AlNaGe in P4/nmm | BEEF-vdW | longitudinal speed of sound 4.68 km/s | transverse speed of sound 2.67 km/s | Debye temperature 316 K
spinel silver orthomolybdate | HSEsol | volume 14.1 Å³ per atom [expt.: volume 14.45 Å³/atom (298 K, diffraction)]